Simulation summary

Compound & Space group & Case & Method & Remark & Result & measured \\
\hline
CTaW & P3m1, no. 156 & at the lattice parameters of HfWC & GGA-PBEsol & - & Debye temperature (elastic) 413.8 K & - \\
M'-O$_4$TaY & P2/c, no. 13 & - & r²SCAN & - & a-axis length 5.121 angstrom; lattice constant b 5.466 angstrom; lattice constant c 5.311 angstrom; D$_{calc}$ 7.507 g cm⁻³; mean distance to the closest neighbouring atom 1.979 angstrom; lattice angle β of the conventional cell 96.45 degrees & a = 5.295, b = 5.46, c = 5.108 Å (M' monoclinic, 300 K, P2/a setting, powder XRD, on the paper's own axes); O4TaY (M' monoclinic, P2/c): density = 7.55 g/cm³ (lightly doped phosphor) \\
AlFeLa$_2$O$_6$ & P4/mmm, no. 123 & - & CHGNet 0.3.0 (machine-learned potential) & - & elastic constant C$_{44}$ 81.08 GPa; Poisson's ratio (Voigt–Reuss–Hill average) 0.299; speed of sound (longitudinal, polycrystalline) 6.556 km/s; aggregate shear-wave velocity V$_S$ 3.510 km/s; Debye temperature (elastic) 514.5 K & - \\
Hg$_5$SSe$_4$ & I$\bar{4}$m2, no. 119 & - & Stillinger-Weber (force field) & - & elastic constant C$_{44}$ 23.86 GPa; Poisson's ratio (Voigt–Reuss–Hill average) 0.339; speed of sound (longitudinal, polycrystalline) 3.148 km/s; aggregate shear-wave velocity V$_S$ 1.555 km/s; Debye temperature (elastic) 172.2 K & - \\
FMgNZn & P$\bar{6}$m2, no. 187 & (0001) biaxial strain, ε = -2% & GGA-PBEsol & without LO-TO splitting & highest optical phonon frequency at Γ 479 cm-1 & - \\
Ag$_3$O$_4$V & C2/c, no. 15 & (001) biaxial strain, ε = -1.5% & PET-MAD-S 1.6 (machine-learned potential) & - & mean atomic volume 14 Å^3/atom & unstrained Ag3O4V (C2/c): volume = 14.58 Å³/atom (100 K, diffraction) \\
HfS$_4$Ti & P$\bar{3}$m1, no. 164 & ε_[0001] = +1.2%, uniaxial & optB88-vdW & without LO-TO splitting & highest optical phonon frequency at Γ 351 cm-1 & - \\
Ag$_2$AuInPd & R3m, no. 160 & (0001) biaxial strain, ε = -2.4% & GGA-PBEsol & - & mean atomic volume 17 Å^3/atom & - \\
LaB6 & Pm-3m & - & GGA-PBEsol & without LO-TO splitting & highest optical phonon frequency at Γ 1288 cm-1 & highest zone-centre phonon = 1256 cm⁻¹ (single crystal, A1g mode, highest of the Raman-active modes, Raman scattering) \\
Cs$_2$Mn$_3$O$_4$ & C2/c, no. 15 & - & PBE+U & - & magnetization M 0.0 μB per atom & - \\
FeMnNi$_9$Pt & P4mm, no. 99 & - & MACE-MPA-0 (machine-learned potential) & - & mean atomic volume 12 Å^3/atom & - \\
AgBaNaSe$_4$Sn & C2, no. 5 & at a pressure of 1 GPa & GGA-PBE & - & theoretical energy band gap 0.7 eV & - \\
Cs2AgSbCl6 double perovskite & Fm-3m & - & PET-OMat-S (machine-learned potential) & - & mean atomic volume 32 Å^3/atom & volume = 30.32 Å³/atom (213 K, diffraction) \\
K2NiF4-type O$_4$Sr$_2$Ti & - & - & rigid-ion Morse (force field) & - & VRH shear modulus G 57.97 GPa; Young's modulus E in the Hill approximation 149.5 GPa; elastic constant C$_{11}$ 187.4 GPa; elastic constant C$_{12}$ 76.23 GPa; elastic constant C$_{13}$ 84.62 GPa; elastic constant C$_{33}$ 198.6 GPa & - \\
beta-Mg3As2 & P-3m1 & +2% biaxial strain in the (10-10) plane, other dimensions held & revTPSS & - & m$_h$* (harmonic average over directions) 0.181 m_e; E(ε) − E(0) 6.367 meV per atom; avg. in-plane stress (+ = tension) 2.308 GPa & - \\
Mg$_3$O$_2$Se & P$\bar{3}$m1, no. 164 & - & SevenNet-0 (machine-learned potential) & - & mean atomic volume 13 Å^3/atom & - \\
Ca$_2$SSe & P$\bar{6}$m2, no. 187 & - & GGA-PBE & - & lowest Γ-point phonon frequency excluding acoustic modes (imaginary reported as negative) 99.58 cm-1; average high-frequency dielectric constant 4.175 & - \\
tetragonal BaTiO3 & P4mm & +2.4% biaxial strain in the (110) plane & GGA-PBE & - & E(ε) − E(0) 10.46 meV per atom; avg. in-plane stress (+ = tension) 4.994 GPa & - \\
2H-Si & - & - & PET-OMat-S (machine-learned potential) & - & relative energy vs. the I$\bar{4}$3m polymorph -77.79 meV per atom & - \\
Na$_2$O & Pn$\bar{3}$m, no. 224 & - & GGA-PBE & - & D$_{calc}$ 1.595 g cm⁻³; mean distance to the closest neighbouring atom 2.188 angstrom; a-axis length 5.053 angstrom; mean distance between the sodium site and the 2 closest atoms 2.188 angstrom & Na2O (Fm-3m): density = 2.36 g/cm³ \\
HfO$_8$Si$_2$Sn & Imm2, no. 44 & (001) biaxial strain, ε = +0.8% & r²SCAN & - & a-axis length 6.395 angstrom; lattice constant b 6.460 angstrom; lattice constant c 5.908 angstrom; D$_{calc}$ 6.550 g cm⁻³; mean distance to the closest neighbouring atom 1.809 angstrom; minimum first-shell coordination distance d$_{min}$ of Hf 2.028 angstrom & - \\
beta-CSi & - & - & GGA-PBEsol & - & m$_h$* (harmonic average over directions) 0.491 m_e; VRH shear modulus G 187.1 GPa; Young's modulus E in the Hill approximation 437.8 GPa; elastic constant C$_{11}$ 389.1 GPa; elastic constant C$_{12}$ 137.0 GPa & hole mass = 0.45 m_e (3C), shear modulus = 168.3 GPa (β, cubic), Young's modulus = 450 GPa (polycrystal, CVD, average of commercial grades), C11 = 390 GPa (cubic), C12 = 142 GPa (cubic) \\
HgMnSe$_2$ & R3m, no. 160 & - & PW91 & - & magnetization M 1.2 μB per atom & - \\
B$_4$Co$_3$LaO$_{12}$ & R32, no. 155 & - & HSEsol & - & theoretical minimum direct energy gap 3.829 eV & - \\